Task: estimate the PBEsol result for CuLiCl2 (R-3m) (at 9 GPa).
Answer: volume 14.2 Å³/atom

Q: What does rev-vdW-DF2 give for Z phase (CrNbN) (-1.5% biaxial strain in the (001) plane)?
A: The volume is 11.0 Å³/atom.
Experiment gives unstrained CrNbN (P4/nmm) a volume of 11.36 Å³/atom (diffraction).

Q: What does PBEsol give for CoPtFe6 (P4/mmm) (+3% biaxial strain in the (110) plane, other dimensions held) (remark: doubtful)?
A: The energy relative to the unstrained cell is 27.87 meV/atom.

Q: What does PBE+D3(BJ) give for Ta2Se (P4/nmm)?
A: The density of states within about 0.2 eV of the Fermi level is 0.557 states/eV per atom.

Task: estimate the r²SCAN result for fcc Cu.
Answer: volume 11.5 Å³/atom
When it is measured, the volume is 11.81 Å³/atom (diffraction).

Task: estimate the PET-OMAD-S (machine-learned potential) result for YIn2BN4 (I4/mmm).
Answer: lowest optical phonon at the zone centre (negative if imaginary) -504.7 cm⁻¹

Q: What does PBE+U give for Ni4GdP2 (P42/mnm)?
A: The energy of formation is -0.80 eV/atom.

Task: estimate the r²SCAN result for a 2D sheet of Sb2Te3 (+1.5% biaxial strain in its plane).
Answer: electron affinity 4.36 eV

Q: What does PBEsol give for WMo2 (C2/m) (+1% biaxial strain in the (001) plane)?
A: The longest distance from W to its first shell of neighbours is 2.749 Å and the strain normal to the (001) plane is -0.858 %.

Task: estimate the PBEsol result for W3MoO12 (Pmm2) (remark: without LO-TO splitting).
Answer: top optical phonon 1025 cm-1

Task: estimate the r²SCAN result for rock salt LaSb (Fm-3m).
Answer: density of states within about 0.2 eV of the Fermi level 0.073 states/eV per atom

Q: What does PBE give for half-Heusler NiTiSi?
A: The calculated smallest direct gap is 1.277 eV.

Q: What does optB88-vdW give for AsAl2BN4 (Cm) (remark: doubtful: it includes the strain energy of another functional's geometry)?
A: The energy of formation is -0.64 eV/atom.

Task: estimate the PBEsol result for Hf4CN3 (Pm-3m) (+1% biaxial strain in the (001) plane).
Answer: volume 11.8 Å³/atom

Q: What does PBE give for KLiSbNbO6 (R3)?
A: The calculated smallest direct gap is 2.562 eV.

Task: estimate the PBE+D3(BJ) result for SbPF10 (P-1).
Answer: energy of formation -2.31 eV/atom

Q: What does PET-OMat-S (machine-learned potential) give for WZrS8 (P422)?
A: The shear modulus (Hill average) is 52.12 GPa, the Young's modulus (Hill average) is 122.5 GPa, the elastic constant C11 is 158.6 GPa, the elastic constant C12 is 23.80 GPa, the elastic constant C13 is 14.29 GPa and the elastic constant C33 is 144.4 GPa.

Task: estimate the PBE result for TiNbPb2O6 (P4/mmm) (+2.4% biaxial strain in the (110) plane) (remark: doubtful: the k-mesh, or the interpolation on it, may be too coarse).
Answer: density of states within about 0.2 eV of the Fermi level 0.237 states/eV per atom

Q: What does SCAN give for SnSiO4 (Cmmm)?
A: The hole mass (harmonic mean over directions) is 1.363 m_e.

Task: estimate the PET-OMAD-S (machine-learned potential) result for HfTaNb4N6 (Pm) (-1.2% uniaxial strain along [010]).
Answer: energy relative to the unstrained cell 1.826 meV/atom and uniaxial stress, positive in tension -4.762 GPa

Task: estimate the WC result for NbTa5N6 (R3) (at 12 GPa).
Answer: density of states within about 0.4 eV of the Fermi level 0.244 states/eV per atom

Task: estimate the PBEsol result for ordered CdTe0.75Se0.25 (P-43m).
Answer: mean electron mass 0.05 m_e

Task: estimate the MACE-MPA-0 (machine-learned potential) result for Zr2InB (P63/mmc) (+1.5% shear strain between [11-20] and [1-100]).
Answer: energy relative to the unstrained cell 0.463 meV/atom and shear stress 0.516 GPa

Task: estimate the r2SCAN+D3(BJ) result for MgSn5O6 (Cm) (at 10 GPa) (remark: doubtful: the gap is so narrow that the bands may be crossed or inverted).
Answer: calculated smallest direct gap 0.648 eV

Q: What does GW (G0W0@PBE) give for Zn2SSe (P-4m2)?
A: The calculated smallest direct gap is 2.662 eV.

Task: estimate the PBEsol+U result for rhombohedral FeBiO3 (at 20 GPa) (remark: doubtful).
Answer: hole mass (harmonic mean over directions) 1.589 m_e

Q: What does GFN1-xTB (tight binding) give for Al3Ga3As5Sb (P3m1) (-1% biaxial strain in the (0001) plane) (remark: without LO-TO splitting)?
A: The top optical phonon is 354 cm-1.

Q: What does HSE06@PBE give for ordered Cd0.5Zn0.5S (P-4m2) (on the lattice of CdZnSe2)?
A: The calculated smallest direct gap is 1.830 eV.

Task: estimate the PBE result for pyrochlore Ta2Cd2O7 (+3% biaxial strain in the (001) plane).
Answer: energy relative to the unstrained cell 18.04 meV/atom and mean in-plane stress, positive in tension 7.681 GPa

Q: What does PET-OMat-S (machine-learned potential) give for Co2PtNiSi4 (Pm) (remark: without LO-TO splitting)?
A: The top optical phonon is 432 cm-1.

Task: estimate the PBEsol result for MnTiSr2O6 (P4/mmm) (+1.6% biaxial strain in the (001) plane, other dimensions held) (remark: not the ground state).
Answer: mean distance to the nearest neighbour 2.082 Å, shortest distance from O to its first shell of neighbours 1.871 Å and longest distance from O to its first shell of neighbours 1.959 Å

Task: estimate the GFN1-xTB (tight binding) result for 21R-SiC (+2.25% shear strain between [0001] and [1-100]).
Answer: calculated smallest direct gap 2.944 eV
Experimentally, unstrained SiC (cubic, F-43m) has a smallest direct gap of 6.0 eV (300 K).